Li3(N2H4)(BH4)3 (P21): calculated and measured properties

Volume: experiment: 8.70 Å³/atom (298 K, diffraction) | calculated: r2SCAN 8.18 Å³/atom